At the DFT (LDA) level, Ga2ZnO4 spinel shows a volume of 10.2 Å³ per atom.
At the DFT (PBEsol) level, In5Ag3 in Amm2 shows a volume of 21.2 Å³ per atom.
At the DFT (PBEsol) level, ordered Mg0.5Zn0.5Sc2O4 in F-43m shows a volume of 11.8 Å³ per atom.
According to MACE-MPA-0 (machine-learned potential), AuAsO2 in R-3m has a volume of 15.1 Å³ per atom.
At the PET-OMat-S (machine-learned potential) level, Ag3PS4 in Pmn21 shows a volume of 22.0 Å³ per atom. As measured, Ag3PS4 (Pmn21) has a volume of 21.32 Å³/atom (diffraction).
At the DFT (LDA) level, ordered PbS0.25Se0.25Te0.5 in R3m (+2% biaxial strain in the (0001) plane) shows a volume of 29.6 Å³ per atom.
At the AM05 level, CoAg3 in R-3m shows a volume of 15.2 Å³ per atom.
At the MACE-MPA-0 (machine-learned potential) level, ordered W0.125Mo0.875N in P3m1 (-0.5% biaxial strain in the (0001) plane) (remark: doubtful) shows a volume of 9.9 Å³ per atom.
At the DFT (PBEsol) level, Ag2Co in P-3m1 (remark: not the ground state) shows a volume of 14.7 Å³ per atom.
At the PET-MAD-S 1.6 (machine-learned potential) level, ordered BaZr0.5Ti0.5O3 in P4/mmm (-0.5% biaxial strain in the (100) plane) shows a volume of 13.7 Å³ per atom.
At the PET-OMAD-S (machine-learned potential) level, Sc3B2N5 in I4/mmm shows a volume of 9.9 Å³ per atom.
At the vdW-DF-C09 level, ordered Hf0.5Zr0.5WMo in Imm2 (+0.75% biaxial strain in the (001) plane) shows a volume of 18.1 Å³ per atom.